tetragonal V$_{2}$MoN (P4/nmm) / GGA-PBEsol (remark: without LO-TO splitting) / highest zone-center phonon frequency: 545 cm-1
monoclinic Be$_{3}$Pb$_{3}$S$_{2}$Se$_{4}$ (Cm), +1.5% uniaxial strain along [010] / DD-r2SCANH / computed smallest direct gap: 2.166 eV / median energy of the optical transitions: 5.451 eV
orthorhombic HfCrCN (Imma) / MACE-MPA-0 (machine-learned potential) / energy relative to the I-4m2 order: 3.594 meV/atom
cubic TiBaO$_{3}$, at 4 GPa / PET-OMat-S (machine-learned potential) / volume: 13 Å³/atom; vs observed: TiBaO3 (Pm-3m) at ambient pressure: volume = 12.86 Å³/atom (diffraction)